Calculated properties

* COV2 (space group R-3m): PBE near-Fermi-level density of states (DOS, window half-width ≈ 0.2 eV) 0.530 states/eV per atom, average Fermi velocity 4.002 10⁵ m/s
* orthorhombic InLiSe2, -3% biaxial (010) strain at constant perpendicular cell length: r2SCAN+rVV10 direction-averaged hole mass m_h (harmonic mean) 0.514 m_0, energy relative to the unstrained structure 13.23 meV atom⁻¹, mean in-plane stress σ_∥ (positive = tensile) -2.816 GPa
* BGaO2Se (space group Ima2): PBEsol m_e* 0.36 m_0
* C4Ta3W (space group P-1), 42% unlike-species pairs, C2/m ordering: LDA volume 11 Å^3/atom
* gray selenium (Se), pressurized to 6 GPa: PET-MAD-S 1.6+D3(BJ) (machine-learned potential) volume 22 Å^3/atom; vs measured: Se (P3121) at ambient pressure: volume = 27.26 Å³/atom (diffraction)
* ordered In0.5Ga0.5N (space group P63mc), pressurized to 8 GPa: HSE06@PBE computed minimum direct band gap 1.499 eV; vs measured: In0.5Ga0.5N (alloy, wurtzite, P63mc): band gap = 1.75 eV (film, 295 K, optical absorption)
* ordered Si0.25Ge0.75S2 (space group C2): LAK computed minimum direct band gap 2.625 eV
* Hf3N6Ti2Zr (space group Pm), under biaxial strain of -1.5% in the (001) plane: PET-OMAD-S (machine-learned potential) volume 11 Å^3/atom
* CoCuNi2 (space group P4mm): MACE-MPA-0 (machine-learned potential) volume 11 Å^3/atom
* PbAs2O2Te2 (space group R-3m): rVV10 lowest q = 0 optical phonon frequency ν_opt (minus sign if imaginary) -140.4 1/cm
* TiTaCu2 (space group Pmmm): PBEsol near-Fermi-level density of states (DOS, window half-width ≈ 0.2 eV) 0.926 states/eV per atom, average Fermi velocity 4.012 10⁵ m/s, G_H 53.05 GPa, VRH Young's modulus 143.8 GPa, Drude ħω_p (rms average over x, y and z) 6.139 eV, (ρλ)_avg over directions 6.611 10⁻¹⁶ Ω m²
* Sc4Fe2InAl (space group Pmmm), -1.2% biaxial strain in the (010) plane: MACE-MPA-0 (machine-learned potential) energy relative to the unstrained structure 2.686 meV atom⁻¹, mean in-plane stress σ_∥ (positive = tensile) -2.007 GPa
* RuCo4Ni2 (space group Cm), +1.6% biaxial strain in the (010) plane, other dimensions held: LDA net magnetic moment μ 1.0 μ_B/atom
* CdMoO6Te, two-dimensional (2D) nanosheet, isotropic in-plane strain of +1%: PET-OMat-S+D3(BJ) (machine-learned potential) energy relative to the unstrained structure 1.426 meV atom⁻¹, mean normal membrane stress (tension positive) 1.436 N/m
* FeGe3Li8Zn (space group R3c): PBE net magnetic moment μ 0.2 μ_B/atom
* Al4TeSe2S (space group P3), +2% biaxial strain in the (0001) plane: PBE+D3(BJ) m_e* 0.45 m_0
* AgH2N (space group I-4): PBEsol+SOC enthalpy of formation 0.1 eV atom⁻¹
* YScO3 (space group R32): SevenNet-0 (machine-learned potential) enthalpy of formation -3.5 eV atom⁻¹
* F2Zn (space group Fm-3m), pressurized to 2.5 GPa: PET-OMAD-S (machine-learned potential) enthalpy difference with respect to the rutile structure 103.3 meV atom⁻¹
* NbSe5Ta (space group Cm), uniaxial strain ε = +3% along [001]: HSE06@PBE computed electronic band gap 1.0 eV
* Ge2N4Si (space group P21/m), under biaxial strain of -2.4% in the (010) plane: PBE0@PBE computed electronic band gap 5.0 eV
* PbTa2O6 (space group R3): HSE06@PBE computed minimum direct band gap 4.929 eV
* ordered PbHf0.5Ti0.5O3 (space group Pmm2), uniaxial strain ε = +0.75% along [010]: MACE-MPA-0 (machine-learned potential) energy relative to the unstrained structure 0.413 meV atom⁻¹, axial stress under uniaxial loading (tensile positive) 1.269 GPa
* In2GaTe2Se (space group P3m1): PBEsol volume 26 Å^3/atom